DFT results

* AgSbI4 (space group P3m1, #156): DFT-LDA bulk modulus 35 GPa
* ZrSi5C6 (space group P3m1): SevenNet-0 (machine-learned potential) bulk modulus 201 GPa
* Cu: MEAM (force field) bulk modulus 142 GPa; vs measured: bulk modulus 140 GPa (293 K, soft)
* Li6CdCl8 (space group Fm-3m): MACE-MPA-0 (machine-learned potential) bulk modulus 32 GPa
* BeHg3S3Se (space group R3m): PET-OMAD-S (machine-learned potential) bulk modulus 59 GPa
* h-ScN (space group P63/mmc): DFT-LDA bulk modulus 183 GPa; vs measured: ScN (Fm-3m): bulk modulus 221 GPa (powder, synchrotron XRD in a diamond anvil cell to 53.9 GPa)
* Co3PtSi8 (space group Pmmm, #47): PET-OMat-S (machine-learned potential) bulk modulus 160 GPa
* In3Ga2 (space group C2/m): MACE-MPA-0 (machine-learned potential) (remark: doubtful) bulk modulus 40 GPa
* In4Ga4SSe7 (space group P3m1, #156): PET-OMAD-S+D3(BJ) (machine-learned potential) bulk modulus 37 GPa
* Ga7AlN2As6 (space group R3m): MACE-MPA-0 (machine-learned potential) bulk modulus 72 GPa
* Ti3Co3SiGe2 (space group P-62m): PET-OMat-S (machine-learned potential) bulk modulus 168 GPa
* Fe5Co2PtNi2 (space group P4/mmm, #123): EAM (force field) (remark: doubtful: it relaxed to a cell whose proportions differ from the given one's by over 8%) bulk modulus 174 GPa
* SnBr4 (space group P-43m, #215): DFT-LDA bulk modulus 11 GPa
* Mg2GeSiO6 (space group R3, #146): SevenNet-0+D3(BJ) (machine-learned potential) bulk modulus 179 GPa
* Cd2HgSeTe2 (space group I-4m2, #119): PET-OMAD-S (machine-learned potential) bulk modulus 43 GPa
* In3Ga3AsSb5 (space group Cm): PET-OMAD-S (machine-learned potential) bulk modulus 47 GPa